When Cs2AgPS4 in I-4 is calculated with r²SCAN+rVV10, the crystal density is 3.85 g/cm3 and the cohesive energy E$_c$ is 3.46 eV per atom.
When hexagonal EuGaSn intermetallic in #194 is calculated with r²SCAN, the modulus of rigidity is 32.8 GPa and the Young's modulus of elasticity is 80 GPa.
We ran HSE06 on cubic calcium osmium oxide Ca$_2$Os$_2$O$_7$ in #227 and found that its formation enthalpy is -1.82 eV per atom.
We ran HSE06 on Sb2Si2O7 in Imm2 and found that its atomic volume is 23.6 Å³ per atom.
When trigonal As1 Be2 Ga1 Te2 in #156 is calculated with HSE06, the calculated band gap is 2.00 eV.
We ran r²SCAN on AgIn5Se8 in P-42m and found that its crystal density is 5.35 g/cm3, its energy relative to competing phases is 1 meV/atom and its cohesive energy E$_c$ is 3.15 eV per atom.
We ran HSE06 on CdI2-type GeI2 in P-3m1 and found that its calculated band gap is 2.64 eV. In the lab, it shows a band gap of 2.59 eV (optical measurement).
We ran r²SCAN on orthorhombic calcium oxide CaO$_6$ in #25 and found that its atomic volume is 12.6 Å³ per atom.
When orthorhombic C4 Sc3 Si1 in #71 (no spin) is calculated with r²SCAN, the K$_0$ is 189 GPa.
When rhombohedral copper scandium sulfide Cu$_3$ScS$_3$ in #148 is calculated with the RPA on the volume (on PBEsol's orbitals), the equilibrium volume V$_0$ within the random phase approximation (RPA) is 16.29 Å³ per atom.
When orthorhombic Br2 Cd1 Se1 Sn1 in #62 is calculated with HSE06, the calculated band gap is 2.53 eV.
When orthorhombic nickel oxide Ni$_3$O$_4$ in #55 is calculated with r²SCAN+U, the maximal altermagnetic spin-splitting energy is 0.16 eV, the average altermagnetic (AM) splitting of opposite-spin bands is 0.026 eV and the energy gain of the most stable altermagnetic configuration over the lowest non-altermagnetic one is 1.0 meV per magnetic atom.
We ran r²SCAN+rVV10 on rhombohedral tungsten(IV) telluride (WTe$_2$) in #166 and found that its formation enthalpy is -0.08 eV per atom. Experimentally, WTe2 (Pmn21) has a formation enthalpy of -38 kJ/mol (single crystal, 298.15 K, fluorine combustion calorimetry).
When Lu2CuRuO6 in P21/c is calculated with r²SCAN, the atomic volume is 11.2 Å³ per atom.
When hexagonal CeCo₃B₂ in P6/mmm is calculated with r²SCAN, the magnetic moment per atom is 0.00 Bohr magnetons per atom.
When trigonal yttrium gallium iodide YGaI in #164 is calculated with HSE06, the calculated band gap is 0.00 eV.
When tetragonal Li$_2$LaPd$_2$ intermetallic in #139 is calculated with r²SCAN+rVV10, the modulus of volume elasticity is 55 GPa, the modulus of rigidity is 19 GPa and the Young's modulus of elasticity is 52 GPa.
When tetragonal F1 O5 Rb1 Ru2 in #119 is calculated with r²SCAN, the highest magnetic moment on any atom is 1.16 μ_B, the volume magnetization μ$_{0M}$ is 0.00 T and the FM stabilisation energy against the most favourable competing order is -185 meV per magnetic atom.
We ran PBEsol on orthorhombic Sm$_5$CuBi$_3$ intermetallic in #62 and found that its non-f band gap (PBEsol, valence from the Hubbard-I limit) is 0.0 eV.
We ran an optimally tuned hybrid (PBE-based) on rhombohedral magnesium aluminum selenide MgAl$_2$Se$_4$ in #166 and found that its tuned percentage of short-range HF exchange is 38.9 % and its spread Ω of the Wannier function used in the optimal tuning is 2.22 Å².
When MnVF6 in R-3 is calculated with r²SCANh, the magnetic moment per atom is 0.00 Bohr magnetons per atom.
We ran HSE06 on trigonal As2 O6 Pb1 in #162 and found that its calculated direct band gap is 4.24 eV.
We ran r²SCAN on monoclinic Ba1 P6 Te1 in #11 and found that its crystal density is 3.06 g/cm3, its energy relative to competing phases is 154 meV/atom and its cohesive energy E$_c$ is 3.45 eV per atom.
When CeIrPtB2 in Fdd2 is calculated with PBE, the atomic volume is 15.3 Å³ per atom.